First-principles data

Ti3W3C5N [P63mc] | r²SCAN | incompressibility: 336 GPa
InClF2 [P-1] | r2SCAN+rVV10 | incompressibility: 19 GPa
ZrW3O8 [P63mc] | r²SCAN | incompressibility: 176 GPa
Ni4GeAs [P21/m] | r²SCAN | incompressibility: 161 GPa
SbS2 [C2/m] | r2SCAN+rVV10 | incompressibility: 32 GPa
Hf9Si8N16 [P-62m] | r²SCAN | incompressibility: 173 GPa
SrHfTeO6 [P312] | r²SCAN | incompressibility: 97 GPa
Sn4Os3O14 [Cmmm] | r²SCAN | incompressibility: 234 GPa
PbO2 [Pnma] | r²SCAN | incompressibility: 52 GPa; vs measured: PbO2 (III): bulk modulus = 223 GPa
Sb2Se3 [P21/c] | r2SCAN+D4 | incompressibility: 18 GPa; vs measured: Sb2Se3 (Pnma): bulk modulus = 32.7 GPa (powder, pressure-volume equation of state)
Ba6AsH6I3 [R-3m] | r²SCAN | incompressibility: 27 GPa
K9Hg5TlTe5 [I-4] | r2SCAN+rVV10 | incompressibility: 20 GPa
DyRh2B2 [I4/mmm] | r²SCAN | incompressibility: 128 GPa
K9BaO(CN2)4F [P2] | r²SCAN | incompressibility: 34 GPa
Ba3Ir [P63/mcm] | r2SCAN+D3 | incompressibility: 9 GPa
GaIrTe4 [P2/m] | r2SCAN+D4 | incompressibility: 60 GPa